At the r2SCAN meta-GGA level, Al2Mo3Fe (P3m1) (remark: not the ground state) shows a V/N of 14.7 Å³/atom.

At the DFT (PBEsol) level, NbZr3Si2C2 (P3m1) shows a ΔH_f of -0.80 eV atom⁻¹.

According to HSE06 hybrid DFT, ZnCuYLa (F-43m) (same cell size and shape as LaYAgZn) has a lowest q = 0 optical phonon frequency ν_opt (minus sign if imaginary) of 61.30 cm⁻¹.

At the r2SCAN meta-GGA level, Mg3BeTe4 (Cm) (uniaxial strain ε = -0.5% along [010]) (remark: without LO-TO splitting) shows a highest-frequency Γ mode without LO–TO splitting of 426 cm⁻¹.

At the DFT (PBEsol) level, Sn2Al3RuSc3 (P-62m) shows a single-crystal elastic constant C33 of 162.4 GPa, a single-crystal elastic constant C44 of 77.06 GPa, a Poisson's ratio (Voigt–Reuss–Hill average) of 0.244, a polycrystalline P-wave velocity of 5.639 km/s, a transverse acoustic velocity v_T in polycrystalline form of 3.280 km/s and a Debye temperature Θ_D from the average sound velocity of 405.0 K.

In experiments on Cu2ThK2S4 (C2/m) at ambient pressure, the optical gap is 2.17 eV (at an unstated temperature, by optical spectroscopy). At the HISS level, Cu2ThK2S4 (C2/m) (pressure: 4.5 GPa) shows a calculated E_gap of 2.18 eV.

At the WC level, Pt2CaSrGe2Si4 (Amm2) shows an average DOS within approximately ±0.4 eV of the Fermi level of 0.301 states/eV per atom.

According to HSE06 hybrid DFT, Ni2CoPtGe2 (P4mm) has a V/N of 12.7 Å³/atom.

At the r2SCAN meta-GGA level, ZnMgO2 (I41/amd) (pressure: 5 GPa) shows a V/N of 9.3 Å³/atom.

According to LMBJ, Mg3Zn4S5Se2 (R3m) (+2.4% shear strain between [0001] and [11-20]) has a calculated E_gap of 3.38 eV.

At the AM05 level, trititanium tetranitride (C2/m) (remark: doubtful: the gap is so narrow that the bands may be inverted) shows an effective mass of electrons of 0.52 m0.

At the DFT (PBEsol) level, HfSn2O4 (P42/mbc) shows an ε_s of 17.4.

According to PET-OMAD-S+D3(BJ) (machine-learned potential), MgHg6Se5Te2 (R3m) (remark: without LO-TO splitting) has a highest-frequency Γ mode without LO–TO splitting of 311 cm⁻¹.

At the DFT-LDA level, In4NPAs2 (P-42m) shows a K_0 of 75 GPa.

According to r2SCAN+rVV10, VGe2I6 (C2/m) has a V/N of 34.5 Å³/atom.

According to HSE06 hybrid DFT, IrPS (P213) (uniaxial strain ε = +1.2% along [001]) (remark: without LO-TO splitting) has a highest-frequency Γ mode without LO–TO splitting of 489 cm⁻¹.